PBEsol gives HfNiSi4 in Amm2 (at 4 GPa) a DOS near EF (about ±0.2 eV) of 0.544 states/eV per atom. PET-OMat-S (machine-learned potential) predicts that Te-I has a volume per atom of 35.2 Å³ per atom. Measurements on Te (P3221) find a volume of 34.00 Å³/atom (diffraction). PBE gives Cd2HgS4Zn in P3m1 (P3m1 order with 30% unlike pairs) (remark: doubtful: it includes the strain energy of another functional's geometry) an energy relative to the P3m1 ordering with 40% unlike pairs of -0.700 meV atom⁻¹. HSE06 predicts that As3Ga2In2N in Pm (+1% biaxial strain in the (100) plane, other dimensions held) has a theoretical Eg (direct) of 0.331 eV. PBE gives CaO6Ru2Sr in I-42m (+3% uniaxial strain along [100]) a theoretical bandgap of 0.00 eV. PBEsol predicts that Mg2PbSeTe2 in Cm has an electron effective mass of 0.52 m_0. EAM (force field) gives CoFe2Pt in Cmcm (+4.5% shear strain between [010] and [100]) a ΔE vs. the undeformed cell of 9.516 meV atom⁻¹ and a shear stress of 5.858 GPa. PBEsol gives Co2MnPt in Pmm2 a magnetization M of 1.64 μB/atom. PBE+D4 gives Ga4TeSe3 in P3m1 (-1.5% uniaxial strain along [1-100]) an electron effective mass of 0.09 m_0. PBE predicts that C2Cu3Pr in P6/mmm has a magnetization M of 0.40 μB/atom. MACE-MPA-0 (machine-learned potential) gives GeSi4Sn in P3m1 (-1.5% uniaxial strain along [1-100]) a lowest q = 0 optical phonon frequency ν_opt (minus sign if imaginary) of 67.31 cm-1. PBEsol gives NiTa5 in Cmmm (at 7.5 GPa) a DOS near EF (about ±0.2 eV) of 0.878 states/eV per atom. PBE+D3(BJ) predicts that AlGa5N6 in P-6m2 has a formation enthalpy of -0.30 eV/atom. PBEsol predicts that MnNi3Pt2 in P4/mmm has a spin polarization around the Fermi energy of -17.21 % and a highest spin magnetic moment among all atomic sites of 3.338 μB. PBE predicts that MoReC2Se2 in P2/m (remark: doubtful: it includes the strain energy of another functional's geometry) has a formation enthalpy of 0.65 eV/atom. PBE gives Ge3Si3N8 in R-3m (+0.5% biaxial strain in the (0001) plane) a hole conductivity effective mass (directional harmonic mean) of 0.666 m_0, a ΔE vs. the undeformed cell of 0.762 meV atom⁻¹ and a ⟨σ∥⟩ (tension positive) of 3.281 GPa. vdW-DF-C09 gives AgCuIn4 in I422 a formation enthalpy of 0.02 eV/atom. r2SCAN gives Na3Sb in Pmm2 (+1.6% uniaxial strain along [010]) (remark: doubtful) a DOS near EF (about ±0.2 eV) of 0.213 states/eV per atom and an average vF of 7.035 10⁵ m/s. PBE predicts that Al10NbW in P312 (+1.5% biaxial strain in the (0001) plane) has a strain perpendicular to the (0001) plane of -0.811 %. vdW-DF-cx gives rhombohedral LaAlO3 in R-3c a theoretical Eg (direct) of 3.906 eV. When it is measured, the band gap is 5.6 eV (single crystal, optical measurement). PBEsol gives Al2MoTi in Amm2 a calculated density of 5.380 g/cc, a mean nearest-neighbour distance of 2.718 Å, a lattice parameter a of 2.736 Å, a unit-cell parameter b of 5.460 Å, a unit cell dimension c of 24.52 Å and a Mo-site bond length averaged over the 12 nearest neighbours of 2.776 Å. PBEsol gives antifluorite K2O in Fm-3m (-0.8% uniaxial strain along [111]) a lowest q = 0 optical phonon frequency ν_opt (minus sign if imaginary) of 156.1 cm-1, a one-third of the trace of the high-frequency dielectric tensor of 3.204, a zero-frequency electronic refractive index (directional average) of 1.790 and a birefringence n∥ − n⊥ relative to the optic axis of 0.003. PBEsol predicts that Na2Ge2Se5 in Cmcm (-0.8% uniaxial strain along [010]) has a lattice parameter a of 13.38 Å, a unit-cell parameter b of 13.27 Å, a unit cell dimension c of 10.99 Å, a calculated density of 3.992 g/cc, a mean nearest-neighbour distance of 2.491 Å and a shortest Se nearest-neighbour distance of 2.304 Å. Measurements on Na2Ge2Se5 (Cmcm) find a = 13.507, b = 13.363, c = 11.034 Å (diffraction, on the paper's own axes). Measurements on unstrained Na2Ge2Se5 (orthorhombic, first modification) find a density of 4.07 g/cm³ (X-ray density). PBE predicts that Al2LaO6Y in P4/mmm has an elastic stiffness constant C33 of 344.2 GPa and an elastic stiffness constant C44 of 146.3 GPa.